Calculated properties

Cu2InNi (space group P4/mmm) by r2SCAN meta-GGA → elastic modulus C13 119.4 GPa, elastic modulus C33 189.2 GPa, elastic modulus C44 69.09 GPa, Poisson's ratio (Hill) 0.345, longitudinal sound speed in the polycrystalline material 4.779 km s⁻¹, polycrystalline transverse sound velocity 2.324 km s⁻¹
CsCl-type CoSi by GGA-PBEsol → volume 10.4 Å3/atom
CoNbSi (space group F-43m), +3% uniaxial strain along [111] by r2SCAN meta-GGA → length of lattice vector a 5.624 angstrom, theoretical density 6.726 g/cm^3, mean NN distance 2.416 angstrom, shortest Si–neighbor distance in the first coordination shell 2.414 angstrom, largest Si–ligand distance in the first coordination shell 2.497 angstrom, average lateral strain -0.769 %
RuRh4Al5 (space group P4/mmm) by optB88-vdW → volume 13.6 Å3/atom
AlAsGa5N5 (space group P3m1) by PET-MAD-S 1.6 (machine-learned potential) → elastic modulus C44 71.88 GPa, Poisson's ratio (Hill) 0.285, empirically estimated Vickers hardness 11.45 GPa, longitudinal sound speed in the polycrystalline material 6.684 km s⁻¹, polycrystalline transverse sound velocity 3.664 km s⁻¹, elastic-constant Debye temperature T_D 520.5 K
ordered Ba0.5Sr0.5AlGaO4 (space group P-3), -0.5% biaxial strain in the (0001) plane by PET-MAD-S 1.6 (machine-learned potential) → E_strain 0.517 meV per atom, avg. in-plane stress (+ = tension) -1.183 GPa
Ga2Se6Zn3 (space group R3), +1% uniaxial strain along [0001] by HSE06 hybrid DFT → calculated electronic band gap 2.25 eV
AuCaSnZn2 (space group I4mm) by r2SCAN meta-GGA → volume 21.4 Å3/atom
CdN6 (space group C2) by r2SCAN meta-GGA → ε_s 8.3
Au2In2Sn (space group P-3m1) by revTPSS (remark: doubtful: it includes the strain energy of another functional's geometry) → formation energy from the elements -0.11 eV per atom
CdCl3Cs (space group P63/mmc) by DD-r2SCANH → calculated electronic band gap 7.02 eV; vs experimental value: CdCl3Cs (hexagonal perovskite, P63/mmc): optical gap 5.13 eV (nanostructure, diffuse reflectance UV-vis)
Ba2CuNi (space group R3m) by rSCAN (remark: doubtful: it includes the strain energy of another functional's geometry) → formation energy from the elements 0.03 eV per atom
MgMn4Sn (space group F-43m) by DFT-LDA → volume 12.6 Å3/atom
Cl2GaI (space group P-1) by r2SCAN+D4 → calculated electronic band gap 3.65 eV
FNO (space group P212121), at 4.5 GPa by DFT-LDA (remark: doubtful: the cells may differ in a second way, such as a distortion that only some of them made, so their differences needn't come from the stated change) → softest optical mode frequency at q = 0 (negative if unstable) 29.03 cm-1
In2S3SeZn (space group Cm) by HISS → calculated minimum direct band gap 2.677 eV
BaRbSb (space group F-43m) by GGA-PBEsol (remark: doubtful) → m_h* (harmonic average over directions) 1.003 m_e
CdS (space group Cmc21) by GGA-PBEsol → incompressibility 61 GPa; vs experimental value: CdS (hexagonal, P63mc): bulk modulus 59 GPa (293 K, polycrystal average from single-crystal data)
B3In2N5 (space group I-4m2), at 2 GPa by r2SCAN meta-GGA → length of lattice vector a 2.841 angstrom, unit cell dimension c 22.28 angstrom, theoretical density 6.133 g/cm^3, mean NN distance 1.769 angstrom, ⟨d_NN⟩ (In site, 4-fold coordination) 2.083 angstrom
ordered AgIn0.5Ga0.5O2 (space group P-3m1) by MACE-MPA-0+D3(BJ) (machine-learned potential) → volume 13.6 Å3/atom
Cu3Si (space group P63/mmc) by vdW-DF-cx → average DOS within approximately ±0.2 eV of the Fermi level 0.260 states/eV per atom, relative energy E_rel (reference: I4/mmm structure) -10.60 meV per atom
SrAg2SiTe4 (space group I222) by PET-OMat-S (machine-learned potential) → incompressibility 25 GPa
Ba2O6PbPt2Sr (space group Cm), -1.6% biaxial strain in the (010) plane by HSE06 hybrid DFT (remark: without LO-TO splitting) → ω_max(Γ) 585 cm-1
AgI4In (space group I-4) by PBEsol+D3 → m_h* (harmonic average over directions) 0.544 m_e